First-principles data

| crystal | symmetry | case | theory | remark | result | observed |
|---|---|---|---|---|---|---|
| rubidium niobate (RbNbO3) | R3m, rhombohedral | - | r2SCAN meta-GGA | - | lattice constant a 5.779 Å; lattice constant c 7.116 Å; density 5.479 g/cm³; mean distance to the nearest neighbour 2.068 Å; mean distance from Rb to its 12 nearest neighbours 2.897 Å | - |
| LaZrAs2 | R-3m | - | rMS-RPBEl | - | volume 24.2 Å³ per atom | - |
| Y3PdAg2 | C2/m, monoclinic | - | r2SCAN+rVV10 | - | volume 22.6 Å³ per atom | - |
| Cu2AlBSe4 | I-4, tetragonal | uniaxial [001] strain of -3% | HSEsol | - | volume 18.7 Å³ per atom | - |
| zircon-type scandium vanadate | - | - | PET-OMAD-S+D3(BJ) (machine-learned potential) | - | mean lattice thermal conductivity at 300 K 4.230 W/(m K); lattice thermal conductivity across the c axis at 300 K 4.113 W/(m K); lattice thermal conductivity along the c axis at 300 K 4.463 W/(m K); mean lattice thermal conductivity at 300 K with a single isotope of each element 4.234 W/(m K) | - |
| CaAgCuSi2 | F222, orthorhombic | - | PET-OMat-S (machine-learned potential) | - | volume 17.9 Å³ per atom | - |
| NbMnGa | I4mm, tetragonal | - | DFT (PBEsol) | - | density of states within about 0.2 eV of the Fermi level 1.111 states/eV per atom; mean Fermi velocity 1.926 10⁵ m/s; spin polarisation near the Fermi level -3.34 %; shear modulus (Hill average) 52.08 GPa; Young's modulus (Hill average) 142.6 GPa; elastic constant C11 259.9 GPa | - |
| EuScZn4 | Pmmm, orthorhombic | - | DFT (PBEsol) | - | formation energy -0.31 eV per atom | - |
| ScZr4Sn | Cmmm | - | r2SCAN meta-GGA | - | lowest optical phonon at the zone centre (negative if imaginary) 101.2 cm⁻¹ | - |
| Fe2Pt3Mn | C2/m | - | PET-OMat-S (machine-learned potential) | not the ground state | bulk modulus 164 GPa | - |
| ordered In0.25Al0.75As | P-43m, cubic | uniaxial [001] strain of -1.6% | r2SCAN meta-GGA | - | density 4.286 g/cm³; mean distance to the nearest neighbour 2.482 Å; shortest distance from Al to its first shell of neighbours 2.464 Å; longest distance from Al to its first shell of neighbours 2.465 Å; mean transverse strain 0.542 % | - |
| cubic barium fluoride | - | relaxed from C2/m | DFT (PBEsol) | - | volume 19.3 Å³ per atom | volume 19.86 Å³/atom (diffraction) |
| PdAu4Sn | C2/m, monoclinic | (010) plane strained biaxially by +0.75% | r2SCAN meta-GGA | - | lattice constant a 9.702 Å; lattice constant b 4.136 Å; lattice constant c 5.704 Å; density 15.65 g/cm³; mean distance to the nearest neighbour 2.819 Å; shortest distance from Pd to its first shell of neighbours 2.852 Å | - |
| HfZrSe3Te | P3m1 | - | rev-vdW-DF2 | - | volume 26.6 Å³ per atom | - |
| Pb3Cd2SeTe4 | R-3m, rhombohedral | - | r2SCAN meta-GGA | - | hole mass (harmonic mean over directions) 0.593 m_e | - |
| Tl2Ga2Se3Te | R3m, rhombohedral | (0001) plane strained biaxially by +2.4% | optB88-vdW | - | energy relative to the unstrained cell 6.647 meV/atom; mean in-plane stress, positive in tension 1.452 GPa | - |